DFT-HSE06 predicts that the (110) surface plane of B19 TiPt (space group Pmma) (slab thickness = 5.9 Å) has a calculated band gap of 0.0 eV.
r2SCAN+D3(BJ) predicts that GaS (space group C2/m) has a calculated band gap of 2.0 eV. In experiments on GaS (hexagonal, P63/mmc), the band gap is 2.59 eV (indirect).
AM05 predicts that the (110) surface plane of HgZnSSe (space group P222_1) (slab thickness = 16.3 Å) has a calculated band gap of 1.1 eV.
HSE12 gives the (010) surface plane of In2AlP3 (space group Cm) (slab thickness = 12.2 Å) a calculated band gap of 2.1 eV.
DFT-r2SCAN gives Np2Rh2In (space group P4/mbm) a calculated band gap of 0.0 eV.
DFT-r2SCAN predicts that Ti2RhSi2 (space group C2/m) has a calculated band gap of 0.0 eV.
DFT (LDA) predicts that the (11-20) surface plane of CsTlTe (space group P3m1) (slab thickness = 12.4 Å) has a calculated band gap of 1.1 eV.
DFT-HSE06 predicts that the (110) surface plane of orthorhombic dicobalt silicide (slab thickness = 7.3 Å) has a calculated band gap of 0.0 eV. Experiment gives bulk Co2Si (Pnma) a band gap of 0 eV (metallic, no gap).
DFT-r2SCAN predicts that PdCd3 (space group P6_3/mmc) has a calculated band gap of 0.0 eV.
r2SCAN+SOC gives the (10-10) surface plane of LaCuIn (space group P-62m) (slab thickness = 12.9 Å) a calculated band gap of 0.0 eV.
r2SCAN+rVV10 gives the (010) surface plane of Sr2FeTaO6 (space group P2_1/c) (slab thickness = 8.4 Å) (remark: not the ground state) a calculated band gap of 0.9 eV. Experimentally, Sr2FeTaO6 (alloy, Pnma) has a band gap of 2.08 eV (nanostructure, diffuse reflectance).
mBJ predicts that Ba3SrMg2Si4O14 (space group Cm) has a calculated band gap of 7.1 eV.